[r²SCAN+rVV10] Li2Rb2SeTe [P4mm]: calculated E_gap = 2.8 eV
[DFT (r2SCAN)] Ba3Ho2OsO9 [P-3m1] (remark: 4f levels left out): calculated E_gap = 0.0 eV
[hybrid DFT (HSE06)] Br6CdHf [P-31c]: calculated E_gap = 4.0 eV
[DFT (r2SCAN)] CaScZn2 [P4/mmm]: calculated E_gap = 0.0 eV
[r²SCAN+rVV10] S3SnTi [P21/m]: calculated E_gap = 0.0 eV
[hybrid DFT (HSE06)] LiMgO4V [Cmcm]: calculated E_gap = 5.1 eV; vs experiment: band gap 3.43 eV (powder, UV-Vis diffuse reflectance)
[r²SCAN+rVV10] FrLiPo [P4/nmm]: calculated E_gap = 1.7 eV
[hybrid DFT (HSE06)] Ba2CCl2N2 [C2/m]: calculated E_gap = 5.2 eV
[hybrid DFT (HSE06)] BaSi7N10 [Pc]: calculated E_gap = 5.3 eV
[hybrid DFT (HSE06)] O4Pb2Si [P-1]: calculated E_gap = 3.6 eV
[hybrid DFT (HSE06)] Al3LaO12Sr3Ta [Amm2]: calculated E_gap = 0.0 eV
[r²SCAN+rVV10] Tl2CuAuCl6 [I4/mmm]: calculated E_gap = 0.1 eV
[DFT (r2SCAN)] Ge2La2Pd5 [P4/mmm]: calculated E_gap = 0.0 eV
[DFT (r2SCAN)] MgTi2Ir2CuAl2 [P-4m2]: calculated E_gap = 0.0 eV
[hybrid DFT (HSE06)] AlRuF6 [R-3]: calculated E_gap = 2.8 eV
[r²SCAN+rVV10] Na2AgAsSe4 [I-4]: calculated E_gap = 0.9 eV
[hybrid DFT (HSE06)] Cs2I6RuTl [R-3]: calculated E_gap = 1.7 eV
[hybrid DFT (HSE06)] Li8AmO6 [R-3]: calculated E_gap = 2.6 eV
[hybrid DFT (HSE06)] Ag2BaS4V [I222]: calculated E_gap = 0.4 eV
[hybrid DFT (HSE06)] Ba3BiN [Pm-3m]: calculated E_gap = 0.5 eV
[hybrid DFT (HSE06)] orthorhombic F6FeLi3: calculated E_gap = 5.3 eV
[hybrid DFT (HSE06)] Ra2BiTaO6 [R-3]: calculated E_gap = 3.8 eV
[r²SCAN+U] BrCl5Pu2 [Pm]: calculated E_gap = 1.6 eV
[hybrid DFT (HSE06)] C10H13BrN2O4 [P21]: calculated E_gap = 3.1 eV